Compound  Symmetry  Case  expt.  Theory  Calculated bandgap [eV]
TiAl  R-3m  -  TiAl (P4/mmm): band gap = 0 eV (metallic, no gap)  r2SCAN  0.0
NaLiTaNbO6  No. 146  -  -  HSE06@PBE  5.1
sodium lithium iron phosphide NaLiFe2P2  No. 99  -0.5% biaxial strain in the (001) plane  -  PBE  0.0
tin carbide SnC  No. 186  -2.4% uniaxial strain along [1-100]  -  GW (G₀W₀@PBEsol)  1.3
MgCdZn2S4  P3m1  -  -  PBEsol+D3(BJ)  1.6
TaNbCN  No. 156  +1% uniaxial strain along [1-100], other dimensions held  -  PBEsol  0.0
intermetallic Ni3Cu3Sn2  No. 6  at 9 GPa  -  PBE  0.0
VWN2  Pmm2  -0.8% uniaxial strain along [001]  -  PBE  0.0
BiSbTe3  -  two-dimensional (2D) nanosheet, -3% biaxial strain in its plane  -  HSE06@PBE  1.3
silver sulfide Ag2S  No. 224  -  Ag2S (P21/c): band gap = 1.1 eV (approximate)  WC  1.7
HgCr2S4  Fd-3m  -  optical gap = 1.4 eV (optical absorption edge)  WC  0.0
La2YLuO6  P3m1  +0.5% uniaxial strain along [0001]  -  HSE06@PBE  6.0
anatase TiO2  I41/amd  -  band gap = 3.31 eV (powder, diffuse reflectance)  LDA+U  2.3
ordered W0.75Mo0.25S2  No. 44  +1.5% shear strain between [100] and [010]  W0.75Mo0.25S2 (alloy, P63/mmc): optical gap = 1.9 eV (1 layer, reflectance contrast at room temperature)  GFN1-xTB (tight binding)  1.8
ordered Ge0.875Si0.125  No. 156  -1% biaxial strain in the (0001) plane  -  PBE0  1.3
intermetallic Fe2CoMn  No. 160  on the lattice of Fe2CoPt  -  LDA  0.0